| crystal | space group | case | method | remark | result | observed |
|---|---|---|---|---|---|---|
| cubic Laves phase ZrCo₂ | - | +1.6% [001] uniaxial strain | DFT (r2SCAN) | - | phonon resistivity ρ_ph perpendicular to c at T = 300 K 48.13 μΩ cm; c-axis resistivity due to electron-phonon scattering at 300 K 46.61 μΩ cm; electron-phonon coupling strength λ 0.574; electronic mean free path ℓ at 300 K 1.976 nm | - |
| AuZn | Pmma, No. 51 | - | DFT (r2SCAN) | doubtful | cell volume per atom 15.6 Å³/atom | AuZn (Pm-3m): volume 15.48 Å³/atom (diffraction) |
| GeSb₂Se₂Te₂ | R-3m, No. 166 | (10-10) in-plane biaxial strain of -2% | DFT (PBEsol) | - | cell volume per atom 25.8 Å³/atom | - |
| LaHf₂Hg₃In₆ | C2/m, No. 12 | - | DFT (r2SCAN) | - | electronic DOS in a window of about ±0.4 eV centered on the Fermi energy 0.391 states/eV per atom | - |